* Au₅Sc (space group F4̄3m, No. 216): SevenNet-0 (machine-learned potential) softest optical mode frequency at q = 0 (negative if unstable) -49.87 1/cm
* 4H-SnS₂: rev-vdW-DF2 softest optical mode frequency at q = 0 (negative if unstable) 28.75 1/cm, average κL at 300 K 8.971 W/mK, κph(300 K) perpendicular to the c axis 12.53 W/mK, c-axis lattice thermal conductivity at 300 K 1.860 W/mK, directionally averaged lattice thermal conductivity at 300 K without isotope scattering 9.148 W/mK; vs measured: SnS2 (P-3m1): thermal conductivity 3.45 W/(m K) (nanostructure, 16 nm, in the basal plane, 295 K, microfabricated thermoelectric measurement platform)
* ordered Ba₀.₅Sr₀.₅Te (space group R3̄m, No. 166), +3% [112̄0] uniaxial strain: r2SCAN+D3(BJ)-ATM softest optical mode frequency at q = 0 (negative if unstable) 78.26 1/cm, one-third of the trace of the high-frequency dielectric tensor 5.364, n∞ (orientational average) 2.316
* AlCaAsO (space group P6₃mc, No. 186): SOGGA11 softest optical mode frequency at q = 0 (negative if unstable) 75.03 1/cm
* ordered Cd₀.₂Zn₀.₈Se (space group R3m, No. 160), biaxially strained by -2.25% in the (0001) plane, cell otherwise fixed: DFT-PBEsol softest optical mode frequency at q = 0 (negative if unstable) 27.59 1/cm
* V₂TiCN₂ (space group P3̄m1, No. 164): PET-OMAD-S (machine-learned potential) softest optical mode frequency at q = 0 (negative if unstable) 144.8 1/cm
* La3Au (space group P4/mmm): PET-OMat-S (machine-learned potential) softest optical mode frequency at q = 0 (negative if unstable) 46.98 1/cm
* ordered PbS₀.₂₅Te₀.₇₅ (space group C2/m, No. 12), +0.75% [010] uniaxial strain: DFT-PBEsol softest optical mode frequency at q = 0 (negative if unstable) 30.40 1/cm
* PtZrS₃Te (space group P3m1, No. 156), with the lattice vectors of ZrHfS₃Te: r2SCAN+rVV10 softest optical mode frequency at q = 0 (negative if unstable) 14.22 1/cm
* La2CoRh2Ni (space group C2/m), +0.8% uniaxial strain along [010]: MACE-MPA-0 (machine-learned potential) softest optical mode frequency at q = 0 (negative if unstable) 71.84 1/cm
* TaAuF₆ (space group P4₂/mcm, No. 132): SevenNet-0 (machine-learned potential) softest optical mode frequency at q = 0 (negative if unstable) -35.09 1/cm
* BiIn₄Sb₃ (space group P4̄3m, No. 215), +2.4% [001] uniaxial strain: DFT-r2SCAN softest optical mode frequency at q = 0 (negative if unstable) 33.95 1/cm
* HfBi₂CdO₆ (space group R3, No. 146), with the lattice vectors of MgBi₂HfO₆: DFT-r2SCAN softest optical mode frequency at q = 0 (negative if unstable) 94.30 1/cm, one-third of the trace of the high-frequency dielectric tensor 5.569, n∞ (orientational average) 2.360, birefringence Δn (ne − no) -0.088
* YHg2 (space group P6/mmm): DFT-HSE06 softest optical mode frequency at q = 0 (negative if unstable) 39.43 1/cm
* AlSeH (space group P1), on the lattice of GaSeH: MACE-MPA-0+D3(BJ) (machine-learned potential) (remark: doubtful) softest optical mode frequency at q = 0 (negative if unstable) 50.54 1/cm
* CsGeSbCl₆ (space group P312, No. 149): DFT-r2SCAN softest optical mode frequency at q = 0 (negative if unstable) -116.6 1/cm, one-third of the trace of the high-frequency dielectric tensor 3.163, n∞ (orientational average) 1.779, birefringence Δn (ne − no) -0.229
* Sr2Bi3 (space group Immm), on the lattice of Ba2Bi3: DFT-PBEsol softest optical mode frequency at q = 0 (negative if unstable) 43.79 1/cm
* ZrPSe (space group Immm, No. 71): PET-OMat-S (machine-learned potential) softest optical mode frequency at q = 0 (negative if unstable) 114.1 1/cm
* γ-WO₃, external pressure of 5 GPa: DFT-HSE06 softest optical mode frequency at q = 0 (negative if unstable) 49.62 1/cm
* Al₈NiZr₂ (space group P4/mmm, No. 123): EAM (force field) softest optical mode frequency at q = 0 (negative if unstable) 38.37 1/cm
* TiCs₂Se₃ (space group Cmcm, No. 63): DFT-HSE06 softest optical mode frequency at q = 0 (negative if unstable) 28.57 1/cm
* LaPt4Al3 (space group R-3m), +2.25% biaxial strain in the (11-20) plane: PET-OMat-S (machine-learned potential) softest optical mode frequency at q = 0 (negative if unstable) 56.21 1/cm
* chalcopyrite InLiS₂ (space group I4̄2d, No. 122): PET-OMat-S+D3(BJ) (machine-learned potential) softest optical mode frequency at q = 0 (negative if unstable) 83.75 1/cm
* AuRb₃I₂ (space group Immm, No. 71): PET-MAD-S 1.6 (machine-learned potential) softest optical mode frequency at q = 0 (negative if unstable) 28.45 1/cm